Benchmark for TaClF8 (Pcca)

Volume
- calculated, r²SCAN+rVV10: 14.41 Å³/atom
- experiment: 15.48 Å³/atom (diffraction)